Crystal; Symmetry; Functional; Remark; Result; measured
hexagonal close-packed Tl; -; SCAN; -; "lattice constant a 3.519 Å; lattice constant c 5.514 Å"; a = 3.47, c = 5.52 Å (α, hcp)
BiPS₄; Ibca; optB88-vdW; -; "lattice constant a 11.122 Å; lattice constant b 10.694 Å; lattice constant c 19.602 Å"; a = 10.601, b = 11.112, c = 19.661 Å (diffraction, on the paper's own axes)
Sr2CdGe2OS6; P-421m; RPBE; -; "lattice constant a 9.897 Å; lattice constant c 6.394 Å"; a = 9.608 Å (single crystal, 296 K, single-crystal X-ray diffraction)
B₃NaO₅; P2₁/c; PBE0; -; "lattice constant a 9.100 Å; lattice constant b 11.043 Å; lattice constant c 12.100 Å; cell angle β 90.97 degrees"; -
In₄P₆S₁₈; P2₁/c; HSEsol; -; "lattice constant a 7.015 Å; lattice constant b 10.481 Å; lattice constant c 18.146 Å; cell angle β 106.71 degrees"; -
P₂Se₆Sn₂; P2₁/c; GGA-PBE; -; "lattice constant a 6.959 Å; lattice constant b 7.875 Å; lattice constant c 12.017 Å; cell angle β 124.26 degrees"; a = 6.808, b = 7.682, c = 11.667 Å (single crystal, 293 K, single-crystal X-ray diffraction, on the paper's own axes)
beta-Cl₄Se; -; RPBE; it relaxed far from the starting structure; "lattice constant a 18.885 Å; lattice constant b 10.771 Å; lattice constant c 18.013 Å; cell angle β 112.85 degrees"; -
Pb3BiV3O12; Cc; RPBE; -; "lattice constant a 11.261 Å; lattice constant b 15.966 Å; lattice constant c 9.711 Å; cell angle β 125.40 degrees"; -